DFT results

Sn2LaLiO6 in No. 123 by PBE+D3 (remark: doubtful: it includes the strain energy of another functional's geometry) → formation energy -2.02 eV per atom
BiPt4Li2AsO8 in No. 99 by DFT (PBE) → formation energy -0.98 eV per atom
ZrFe2BaO6 in No. 123 by revPBE (remark: doubtful: it includes the strain energy of another functional's geometry) → formation energy -1.68 eV per atom
WAs2 in No. 139 by MS2 → formation energy 0.18 eV per atom
Ti6NbN7 in R-3m by DFT (r2SCAN) (remark: doubtful: it includes the strain energy of another functional's geometry) → formation energy -1.83 eV per atom
CdScSi in No. 187 by PET-OMat-S (machine-learned potential) → formation energy -0.25 eV per atom
ordered InAs0.5Sb0.5 in No. 160 by PBE+D4 (remark: doubtful: it includes the strain energy of another functional's geometry) → formation energy -0.07 eV per atom
Ge6CoNiAs6 in No. 4 by DFT (PBE) → formation energy -0.10 eV per atom
Ta2SrLi2O7 in No. 139 by DFT (PBEsol) → formation energy -2.89 eV per atom
NbPb2LaO6 in No. 123 by SevenNet-0 (machine-learned potential) → formation energy -1.94 eV per atom
AuAg in No. 166 by DFT (PBE) (remark: doubtful: it includes the strain energy of another functional's geometry) → formation energy -0.01 eV per atom; vs experiment: Ag0.5Au0.5 (alloy, Fm-3m): formation enthalpy = -0.95 kcal/mol (solid solution)
Bi2Hg3 in No. 224 by DFT (LDA) → formation energy 0.24 eV per atom
Ga2AlP2Sb in P3m1 by DFT (LDA) → formation energy -0.30 eV per atom
trigonal NbLiO3 by DFT (PBE) (remark: doubtful: it includes the strain energy of another functional's geometry) → formation energy -2.59 eV per atom; vs experiment: formation enthalpy = -1342 kJ/mol (rhombohedral, powder, 298 K, oxide melt solution calorimetry with thermochemical cycle)
Al3In3N4As2 in No. 156 by PET-OMat-S (machine-learned potential) (remark: doubtful: it includes the strain energy of another functional's geometry) → formation energy -0.46 eV per atom
PbV2Ge in No. 47 by PET-OMat-S (machine-learned potential) → formation energy 0.39 eV per atom
SnCu2P2Cl2 in No. 42 by WC (remark: doubtful: it includes the strain energy of another functional's geometry) → formation energy -0.18 eV per atom
Ge2BiSb3Te8 in No. 8 by DFT (LDA) (remark: doubtful: it includes the strain energy of another functional's geometry) → formation energy -0.09 eV per atom
ordered Sn0.25Si0.75O2 in No. 44 by PBE+D3 (remark: doubtful: it includes the strain energy of another functional's geometry) → formation energy -2.34 eV per atom
TiSi2C3 in No. 156 by DFT (PBEsol) → formation energy -0.14 eV per atom
W2Nb2C3N in No. 42 by DFT (PBE) → formation energy -0.38 eV per atom
TiTaC2 in No. 123 by DFT (PBEsol) → formation energy -0.86 eV per atom
Rb3HI2 in No. 123 by PET-OMat-S+D3(BJ) (machine-learned potential) → formation energy -1.13 eV per atom
NbTaY2O8 in No. 71 by DFT (r2SCAN) → formation energy -3.40 eV per atom